Q: What does DFT (PBE) give for TaNbC2 (R-3m) (at 5 GPa)?
A: The mean atomic volume is 11.0 Å³/atom.

Task: estimate the WC result for GeBiSbS₄ (No. 119).
Answer: mean atomic volume 23.8 Å³/atom

Q: What does DFT (LDA) give for MgZn₄O₅ (No. 160) ((0001) biaxial strain, ε = -1.5%)?
A: The mean atomic volume is 11.4 Å³/atom.

Task: estimate the SevenNet-0 (machine-learned potential) result for Ti₅SnC₆ (No. 12).
Answer: mean atomic volume 10.8 Å³/atom

Q: What does DFT (r2SCAN) give for Al₂BP₃ (No. 156)?
A: The mean atomic volume is 17.6 Å³/atom.

Q: What does PET-MAD-S 1.6+D3(BJ) (machine-learned potential) give for ScBiAl₂O₆ (No. 146) (-0.8% uniaxial deformation along [1-100])?
A: The mean atomic volume is 10.2 Å³/atom.

Task: estimate the RPBE result for TiWCP (No. 160).
Answer: mean atomic volume 13.0 Å³/atom

Q: What does DFT (LDA) give for GeSSe (No. 156) (-2% uniaxial deformation along [11-20])?
A: The mean atomic volume is 19.9 Å³/atom.

Q: What does GFN1-xTB (tight binding) give for zinc blende VN (No. 216)?
A: The mean atomic volume is 9.5 Å³/atom.
Experiment gives VN (Fm-3m) a volume of 8.82 Å³/atom (293 K, diffraction).

Task: estimate the DFT (LDA) result for GaVGe₂ (No. 160) (at 2 GPa).
Answer: mean atomic volume 15.6 Å³/atom

Task: estimate the DFT (PBEsol) result for MnFe₂NiB₂ (No. 42).
Answer: mean atomic volume 8.7 Å³/atom

Task: estimate the WC result for SnGeO₄ (No. 13) ((001) biaxial strain, ε = -1%).
Answer: mean atomic volume 10.7 Å³/atom